With r2SCAN meta-GGA, we obtain for Sc2In (P63/mmc) a bulk elastic modulus of 71 GPa.
With r2SCAN meta-GGA, we obtain for FeO (P21/c) a bulk elastic modulus of 167 GPa. As measured, FeO (NaCl type, Fm-3m) has a bulk modulus of 153 GPa.
Calculations on FeTm₄SbO₁₀ (Pm) with r2SCAN+U yield a bulk elastic modulus of 174 GPa.
With r2SCAN meta-GGA, we obtain for Sr2TiVN4 (P4/nmm) a bulk elastic modulus of 130 GPa.
Calculations on CuLi$_{2}$F$_{6}$ (P4$_{2}$/mnm) with r2SCAN meta-GGA yield a bulk elastic modulus of 53 GPa.
With r2SCAN meta-GGA, we obtain for GaZnCuS$_{3}$ (P2$_{1}$) a bulk elastic modulus of 82 GPa.
With DFT (PBEsol), we obtain for Ti15MnC13 (R3m) a bulk elastic modulus of 205 GPa.
Calculations on Cr$_{3}$Pt$_{3}$Te$_{4}$ (Cmmm) with r2SCAN meta-GGA yield a bulk elastic modulus of 57 GPa.
With r2SCAN meta-GGA, we obtain for NaZnSiO₃(OH) (P2₁2₁2₁) a bulk elastic modulus of 73 GPa.
Calculations on In₂AgAsTe₂ (I4̄m2) with r2SCAN+rVV10 yield a bulk elastic modulus of 49 GPa.
Calculations on SrCaNi2O4 (I4/mmm) (no spin) with r2SCAN meta-GGA yield a bulk elastic modulus of 143 GPa.
Calculations on Mn$_{6}$Nb$_{6}$GeSi$_{5}$ (P$\bar{6}$2m) with r2SCAN meta-GGA yield a bulk elastic modulus of 158 GPa.
Calculations on FeCuTeS (P3m1) with r2SCAN meta-GGA yield a bulk elastic modulus of 64 GPa.
With r2SCAN meta-GGA, we obtain for Ni$_{3}$CoGe$_{2}$ (P2$_{1}$/m) a bulk elastic modulus of 189 GPa.
Calculations on AuPd$_{6}$Fe (C2/m) with r2SCAN meta-GGA yield a bulk elastic modulus of 180 GPa.
Calculations on Nb$_{3}$Te$_{4}$ (P6$_{3}$/m) with r2SCAN+rVV10 yield a bulk elastic modulus of 66 GPa. Experimentally, it has a bulk modulus of 70 GPa (synchrotron powder X-ray diffraction in a diamond anvil cell).
Calculations on PtMnO$_{3}$ (R3c) with r2SCAN+U yield a bulk elastic modulus of 197 GPa.
Calculations on VAl$_{3}$O$_{6}$ (R3) with r2SCAN+U yield a bulk elastic modulus of 246 GPa.
Calculations on FeNi$_{2}$SbO$_{6}$ (R3) with r2SCAN+U yield a bulk elastic modulus of 189 GPa.
With r2SCAN+U, we obtain for VBe$_{2}$O$_{4}$ (Cmce) a bulk elastic modulus of 236 GPa.
Calculations on V$_{2}$Ti$_{6}$MgLi$_{3}$N$_{12}$ (P$\bar{1}$) with r2SCAN meta-GGA yield a bulk elastic modulus of 216 GPa.
With r2SCAN meta-GGA, we obtain for Al$_{5}$Ni$_{2}$La (Immm) a bulk elastic modulus of 101 GPa.
Calculations on orthorhombic perovskite sodium nickel fluoride with r2SCAN meta-GGA yield a bulk elastic modulus of 84 GPa.
Calculations on YAlB4 (Pbam) with r2SCAN meta-GGA yield a bulk elastic modulus of 182 GPa.
With r2SCAN meta-GGA, we obtain for CoFeLu$_{2}$C$_{2}$ (P4$_{2}$/mcm) a bulk elastic modulus of 138 GPa.
With r2SCAN meta-GGA, we obtain for Sc3Ge (P21/m) a bulk elastic modulus of 67 GPa.
Calculations on K3Mg3Mn2Zn7P9 (P3m1) with r2SCAN meta-GGA yield a bulk elastic modulus of 52 GPa.
With r2SCAN+U, we obtain for Mn$_{2}$SiO$_{6}$ (Pbcn) a bulk elastic modulus of 260 GPa.
Calculations on Mg2CdFeSb8O24 (Pmmm) with r2SCAN+U yield a bulk elastic modulus of 189 GPa.
With r2SCAN+rVV10, we obtain for LiAl(CO$_{3}$)$_{2}$·10H$_{2}$O (P$\bar{1}$) a bulk elastic modulus of 25 GPa.
Calculations on Sc2ReOs4IrB2 (P4/mbm) with r2SCAN meta-GGA yield a bulk elastic modulus of 296 GPa.
With r2SCAN+U, we obtain for W$_{4}$V$_{3}$Mn$_{8}$MgO$_{24}$ (R3) a bulk elastic modulus of 181 GPa.